Calculated properties

With WC, we obtain for wurtzite BeSe (biaxially strained by -1.5% in the (112̄0) plane) a volume of 16.6 Å³ per atom.
Calculations on Sr3CaSiGeO8 (C2) with MACE-MPA-0 (machine-learned potential) yield a volume of 15.7 Å³ per atom.
With GGA-PBEsol, we obtain for RuGe2 (Pnnm) a volume of 16.3 Å³ per atom.
Calculations on IrRu3 (P63/mmc) with HSE yield a volume of 13.4 Å³ per atom.
Calculations on Cs₂MgH₄ (I4/mmm, tetragonal) with WC yield a volume of 18.6 Å³ per atom. Experiment gives Cs2MgH4 (Pnma) a volume of 23.59 Å³/atom (diffraction).
With GGA-PBEsol, we obtain for C54-TiSi₂ a volume of 13.8 Å³ per atom. In experiments on it, the volume is 14.14 Å³/atom (diffraction).
Calculations on Ti₂RhSi₂ (P4/mbm, tetragonal) with PET-OMat-S (machine-learned potential) yield a volume of 14.7 Å³ per atom.
With r²SCAN+rVV10, we obtain for ReVS₃Se (P3m1, trigonal) a volume of 17.6 Å³ per atom.
Calculations on Sc4Al3 (P6/mmm) with TM yield a volume of 20.0 Å³ per atom.
With r²SCAN+SOC, we obtain for La₃GeS₂ (Immm, orthorhombic) a volume of 27.5 Å³ per atom.
With rVV10, we obtain for Hf₂ZrSnSe₆S₂ (C2, monoclinic) a volume of 25.6 Å³ per atom.
Calculations on Be2SSe (P-4m2) (-0.8% uniaxial strain along [110]) with CHGNet 0.3.0 (machine-learned potential) yield a volume of 15.9 Å³ per atom.
With r²SCAN50+SOC, we obtain for HgZn₄STe₄ (R3m, rhombohedral) (uniaxial strain ε = -0.5% along [11̄00]) a volume of 27.5 Å³ per atom.
With HSE12s, we obtain for Y3CuAl3Sn2 (P-62m) a volume of 21.9 Å³ per atom.
Calculations on cubic GeSe with SG4 yield a volume of 21.1 Å³ per atom. In the lab, GeSe (Pnma) shows a volume of 22.57 Å³/atom (diffraction).
Calculations on BaIrRhB₂ (F222, orthorhombic) with HSE yield a volume of 17.5 Å³ per atom.